LiBr (P63mc), at 3 GPa / HSE06 / calculated minimum direct band gap 6.330 eV; vs measured: LiBr (rock salt, Fm-3m) at ambient pressure: band gap = 7.6 eV (mostly low-temperature values)
ordered CaTe0.5Se0.5 (P4/mmm) / r2SCAN / calculated minimum direct band gap 0.666 eV
ordered Ga0.875Al0.125Te0.375Se0.625 (P3m1) / LDA / calculated minimum direct band gap 0.400 eV
ZrTi2Pt3Si3 (P3m1), -1% biaxial strain in the (0001) plane / PBEsol / calculated minimum direct band gap 1.374 eV
C5H10N2O7P2 (P-1), at 6 GPa / r2SCAN0 / calculated minimum direct band gap 7.156 eV
orthorhombic CaZrO3 (Pnma), at 12 GPa / HSE06 / calculated minimum direct band gap 5.831 eV
AgC2N3 (Pnma), -1.5% biaxial strain in the (001) plane / HSE06 / calculated minimum direct band gap 4.987 eV
C10F8 (P2_1/c) / HSE03+SOC / calculated minimum direct band gap 3.841 eV
CuAgCdGeSe2Te2 (P1) / HSE06 / calculated minimum direct band gap 0.668 eV
ordered Ba0.25Sr0.75HfO3 (Amm2) / optB86b-vdW / calculated minimum direct band gap 3.996 eV
K2RuH6 (P-3m1) / PBEsol / calculated minimum direct band gap 0.405 eV
K8NaLi3Sb4 (Imm2) / WC / calculated minimum direct band gap 0.555 eV
Cd3Be3S2Se4 (P3m1) / r2SCAN / calculated minimum direct band gap 1.567 eV
CuCoSnSe4 (Imma), +3% biaxial strain in the (001) plane, other dimensions held / HSE06 / calculated minimum direct band gap 0.803 eV / E(ε) − E(0) 17.99 meV per atom / direction-averaged in-plane stress σip (positive for tension) 4.240 GPa
AgNCO (Cmcm), at 2 GPa / r2SCAN+rVV10 / calculated minimum direct band gap 2.331 eV
Ga8TeSe4S3 (P3m1), -1.6% biaxial strain in the (0001) plane / r2SCAN+D3(BJ) / calculated minimum direct band gap 0.692 eV
MgIn2Se4 (I-4) / LAK / calculated minimum direct band gap 2.094 eV
SeBr3 (Cm) / MGGAC / calculated minimum direct band gap 1.806 eV
C5H14ClN3 (P2_1/c), at 4 GPa / PBEsol+D3(BJ) / calculated minimum direct band gap 4.399 eV
Ta2O5 (Pmmn), +1% uniaxial strain along [100] / WC / calculated minimum direct band gap 2.632 eV; vs measured: unstrained Ta2O5 (Amm2): band gap = 4.0 eV (powder, diffuse reflectance)
BaAl2Hf2O8 (P-3), on the lattice of BaAl2Ti2O8 / GW (G₀W₀@PBEsol) / calculated minimum direct band gap 6.340 eV
C18H4Cl4N4S4 (P-1) / LDA / calculated minimum direct band gap 1.244 eV
SnC2N2Te2 (P-1) / HSE06 / calculated minimum direct band gap 2.421 eV
ordered Zr0.5Ti0.5SnS4 (C2/m) / PBEsol (remark: doubtful: the gap is so narrow that the bands may be crossed or inverted) / calculated minimum direct band gap 0.085 eV